With WC, we obtain for MoHfN [P4/nmm, #129] an electronic DOS in a window of about ±0.2 eV centered on the Fermi energy of 0.403 states/eV per atom. Calculations on Cu4Pd [I4/m, #87] with LDA yield an electronic DOS in a window of about ±0.2 eV centered on the Fermi energy of 0.304 states/eV per atom. Calculations on La2GeSi [Pmc21, #26] with rev-vdW-DF2 yield an electronic DOS in a window of about ±0.2 eV centered on the Fermi energy of 0.877 states/eV per atom. With HSE03+SOC, we obtain for Cu3InY2 [P4mm, #99] (on the lattice of Y2AgCu3) an electronic DOS in a window of about ±0.2 eV centered on the Fermi energy of 0.470 states/eV per atom. With r²SCAN+rVV10, we obtain for InCuAgSc [F-43m, #216] an electronic DOS in a window of about ±0.2 eV centered on the Fermi energy of 0.356 states/eV per atom and an avg. Fermi velocity vF of 6.300 10⁵ m/s. With SOGGA, we obtain for cubic rhenium trioxide [Pm-3m, #221] (at 6 GPa) an electronic DOS in a window of about ±0.2 eV centered on the Fermi energy of 0.209 states/eV per atom, an avg. Fermi velocity vF of 9.057 10⁵ m/s, a directionally averaged bare plasma frequency of 5.887 eV and a bulk resistivity × MFP, directional mean of 12.84 10⁻¹⁶ Ω m². In the lab, ReO3 (Pm-3m) shows a plasma energy of 5.5 eV (by Drude analysis of optical data, on a bulk sample). With HSE06+D3(BJ), we obtain for Ti3SSe3Te2 [P3m1] an electronic DOS in a window of about ±0.2 eV centered on the Fermi energy of 0.246 states/eV per atom. Calculations on NiBiIn4 [P4/mmm] with BEEF-vdW yield an electronic DOS in a window of about ±0.2 eV centered on the Fermi energy of 0.456 states/eV per atom, a G_VRH of 12.26 GPa, a Hill Young's modulus EH of 33.49 GPa, a C11 of 62.22 GPa, a C12 of 26.82 GPa and a C13 of 30.49 GPa. With LDA+SOC, we obtain for Zn4AuPt3 [P4/mmm, #123] an electronic DOS in a window of about ±0.2 eV centered on the Fermi energy of 0.258 states/eV per atom. With LDA, we obtain for B2 MnNi [Pm-3m, #221] an electronic DOS in a window of about ±0.2 eV centered on the Fermi energy of 0.794 states/eV per atom, an avg. Fermi velocity vF of 3.279 10⁵ m/s, a spin polarisation of the electronic states near the Fermi level of -64.99 % and a largest local spin magnetic moment μ_spin of 3.350 μ_B. Calculations on Ca2Cu3Sb [R-3m] with r2SCAN yield an electronic DOS in a window of about ±0.2 eV centered on the Fermi energy of 0.456 states/eV per atom, a directionally averaged bare plasma frequency of 4.156 eV, a basal-plane Drude plasma energy ħω_p of 3.227 eV, a ħω_p,c of 5.567 eV, a bulk resistivity × MFP, directional mean of 17.39 10⁻¹⁶ Ω m² and a ρ0λ within the basal plane of 25.05 10⁻¹⁶ Ω m². Calculations on Zn3Sc [P63/mmc, #194] with BLYP yield an electronic DOS in a window of about ±0.2 eV centered on the Fermi energy of 0.496 states/eV per atom. With WC, we obtain for YScAs2 [R-3m] an electronic DOS in a window of about ±0.2 eV centered on the Fermi energy of 0.134 states/eV per atom. Calculations on D019 SnFe3 [P63/mmc, #194] (+1% uniaxial strain along [1-100], other dimensions held) with BLYP yield an electronic DOS in a window of about ±0.2 eV centered on the Fermi energy of 0.619 states/eV per atom, a spin polarisation of the electronic states near the Fermi level of -10.26 % and a largest local spin magnetic moment μ_spin of 2.401 μ_B. Experiment gives unstrained SnFe3 (P63/mmc) an ordered moment of 2.2 μB (for Fe, saturation magnetisation). Calculations on CrTaC [P3m1, #156] (+1.5% biaxial strain in the (11-20) plane) with AM05 yield an electronic DOS in a window of about ±0.2 eV centered on the Fermi energy of 0.450 states/eV per atom, an avg. Fermi velocity vF of 3.854 10⁵ m/s, a strain energy per atom of 8.749 meV/atom and a half-trace of the in-plane stress tensor (compression negative) of 7.937 GPa. With LDA, we obtain for Ga2NP [P3m1, #156] (remark: doubtful: the average over energy may be far from the value at the Fermi level itself, and can even change the other way) an electronic DOS in a window of about ±0.2 eV centered on the Fermi energy of 0.084 states/eV per atom. With rVV10, we obtain for Sn3NiCo2 [C2/m, #12] (on the lattice of Co2NiAl3) an electronic DOS in a window of about ±0.2 eV centered on the Fermi energy of 0.524 states/eV per atom. Calculations on dicobalt silicide [Fm-3m, #225] (-1% biaxial strain in the (001) plane) with PBEsol yield an electronic DOS in a window of about ±0.2 eV centered on the Fermi energy of 1.424 states/eV per atom, an avg. Fermi velocity vF of 3.016 10⁵ m/s, a spin polarisation of the electronic states near the Fermi level of -35.46 %, a largest local spin magnetic moment μ_spin of 0.256 μ_B, a strain energy per atom of 2.200 meV/atom and a half-trace of the in-plane stress tensor (compression negative) of -3.058 GPa. With r2SCAN, we obtain for SnLaMg [I4/mmm, #139] an electronic DOS in a window of about ±0.2 eV centered on the Fermi energy of 0.476 states/eV per atom, a G_VRH of 35.65 GPa, a Hill Young's modulus EH of 87.49 GPa, a C11 of 99.13 GPa, a C12 of 46.68 GPa and a C13 of 20.25 GPa. Calculations on Y4PSb3 [Cmmm] (on the lattice of Sc4PSb3) with r2SCAN yield an electronic DOS in a window of about ±0.2 eV centered on the Fermi energy of 0.124 states/eV per atom. Calculations on Zr6PtSb2 [P-62m] (+2.4% biaxial strain in the (11-20) plane) with r²SCAN+SOC yield an electronic DOS in a window of about ±0.2 eV centered on the Fermi energy of 0.687 states/eV per atom, a strain energy per atom of 15.50 meV/atom and a half-trace of the in-plane stress tensor (compression negative) of 4.541 GPa. Calculations on ZnLaSi [Imma, #74] with rev-vdW-DF2 yield an electronic DOS in a window of about ±0.2 eV centered on the Fermi energy of 0.520 states/eV per atom. Calculations on IrZrBa [P4/nmm, #129] with PBEsol yield an electronic DOS in a window of about ±0.2 eV centered on the Fermi energy of 0.975 states/eV per atom, a G_VRH of 18.59 GPa, a Hill Young's modulus EH of 49.68 GPa, a C11 of 117.6 GPa, a C12 of 52.15 GPa and a C13 of 38.70 GPa. With LDA, we obtain for FeAu7 [Fm-3m] (remark: not the ground state) an electronic DOS in a window of about ±0.2 eV centered on the Fermi energy of 1.125 states/eV per atom, a spin polarisation of the electronic states near the Fermi level of -71.39 % and a largest local spin magnetic moment μ_spin of 2.881 μ_B.